{"compound": "beryllium tungsten sulfide (Be15WS16)", "space_group": "I-43m", "method": "r2SCAN meta-GGA", "atomic volume [Å3/atom]": 14.9}
{"compound": "LiBiSiO4", "space_group": "Pna21", "system": "(010) surface", "method": "r2SCAN meta-GGA", "specific surface energy [J m-2]": 0.58}
{"compound": "Tb2GaTe", "space_group": "Cmcm", "method": "r2SCAN meta-GGA", "ρ [g cm⁻³]": 8.03, "energy above the convex hull of competing phases [meV per atom]": 7, "electronic DOS g(E_F) [per eV per atom]": 0.63}
{"compound": "copper zinc gallium telluride (CuZn2GaTe4)", "space_group": "I-42m", "method": "DD-r²SCANH with spin-orbit coupling", "calculated band gap [eV]": 1.51}
{"compound": "brownmillerite Ba2In2O5", "method": "HSE06 hybrid DFT", "calculated E_g^dir [eV]": 2.19, "expt.": "optical gap 2.94 eV (at an unstated temperature, by diffuse reflectance spectroscopy, on a polycrystal)"}
{"compound": "rhombohedral Sb2Se3", "space_group": "R-3m", "method": "the study of doping limits (r²SCAN+rVV10, against HSE06's band edges)", "p-type pinning energy relative to the VBM [eV]": -0.48, "n-type pinning energy below the CBM [eV]": 0.06}
{"compound": "Ag2CdSiS4", "space_group": "Pmn21", "method": "GLLB-SC", "calculated ΔE_g (smallest vertical gap minus band gap, GLLB-SC) [eV]": 0.00}
{"compound": "Mn2CoGe", "space_group": "Imm2", "method": "r2SCAN meta-GGA", "formation energy [eV atom⁻¹]": -0.14}
{"compound": "chromium titanium sulfide (CrTi7S24)", "space_group": "Cm", "method": "HSE06 hybrid DFT", "calculated band gap [eV]": 1.15}
{"compound": "CdInSbTe", "space_group": "Pmn21", "system": "(010) facet", "method": "r²SCAN+rVV10", "VBM depth below vacuum [eV]": 4.91}
{"compound": "Sc5In", "space_group": "Cmmm", "system": "(100) surface", "method": "r2SCAN meta-GGA", "work function Φ [eV]": 3.32}
{"compound": "erbium manganese silicide (ErMnSi)", "space_group": "Pnma", "system": "(101) facet", "method": "r2SCAN meta-GGA", "specific surface energy [J m-2]": 1.41}
{"compound": "CaPtZn intermetallic", "space_group": "Pnma", "method": "r2SCAN meta-GGA", "atomic volume [Å3/atom]": 19.6}
{"compound": "barium phosphide (Ba3P14)", "space_group": "P21/c", "method": "r²SCAN+rVV10", "formation energy [eV atom⁻¹]": -0.62}
{"compound": "Pr2CuGa3 intermetallic", "space_group": "P6/mmm", "method": "r2SCAN meta-GGA", "ρ [g cm⁻³]": 6.87, "energy above the convex hull of competing phases [meV per atom]": 19, "electronic DOS g(E_F) [per eV per atom]": 0.61}
{"compound": "V5Si4", "space_group": "Pnma", "method": "r2SCAN meta-GGA", "ρ [g cm⁻³]": 5.14, "energy above the convex hull of competing phases [meV per atom]": 71, "E_coh per atom [eV atom⁻¹]": 5.18, "electronic DOS g(E_F) [per eV per atom]": 0.75}
{"compound": "In8Se12S3", "space_group": "C2/c", "method": "r²SCAN+rVV10", "total magnetic moment per atom [μB per atom]": 0.00}
{"compound": "magnesium vanadium oxide (MgV3O9)", "space_group": "C2/c", "method": "r²SCAN+U", "calculated band gap [eV]": 0.10}
{"compound": "Fe8Co2Ga", "space_group": "C2/m", "method": "r2SCAN meta-GGA", "elongation of the Wulff shape": 1.03, "flatness of the crystal's equilibrium form": 1.03, "mean surface energy of the equilibrium morphology [J m-2]": 2.37, "formation energy of a 5 nm nanoparticle [eV atom⁻¹]": 0.125, "Wadell sphericity of the Wulff polyhedron": 0.96}
{"compound": "lithium molybdenum oxide (Li4Mo3O8)", "space_group": "C2", "method": "r²SCAN+U", "OH adsorption free energy [eV]": -1.16, "OER overpotential [V]": 1.67, "ΔG_O* − ΔG_OH* [eV]": 0.31}
{"compound": "K2CuVTe4", "space_group": "Fddd", "method": "r2SCAN meta-GGA", "bulk modulus B_0 [GPa]": 18}
{"compound": "strontium copper fluoride (SrCuF4)", "space_group": "I4/mcm", "method": "r²SCAN+U+rVV10", "calculated band gap [eV]": 3.74}
{"compound": "BaZnSb2", "space_group": "P4/nmm", "system": "(101) surface", "method": "r²SCAN+rVV10", "VBM depth below vacuum [eV]": 4.31}
{"compound": "lanthanum tantalum silicide (LaTaSi3)", "space_group": "P63/mmc", "method": "r2SCAN meta-GGA", "remark": "−0.88 eV on another face", "DFT-r2SCAN adsorption energy of atomic hydrogen [eV]": -0.49}